Co6 Ga4 Li1 Zn1 in I4/mmm; r2SCAN; DOS within ~0.4 eV of E$_{F}$ 0.645 states/eV per atom
C5H13N3O3 in P-1, +1% biaxial strain in the (001) plane; r2SCAN+rVV10; V/N 8.7 A^3/atom; vs measured: unstrained C5H13N3O3 (P-1): volume = 9.02 Å³/atom (120 K, diffraction)
As2 Ce1 Co1 Ni1 in P4/nmm, -1.2% [110] uniaxial strain; PBEsol; V/N 15.5 A^3/atom
PdAgBr6 in C2/m, +1.5% biaxial strain in the (001) plane; r2SCAN+D3(BJ); V/N 29.1 A^3/atom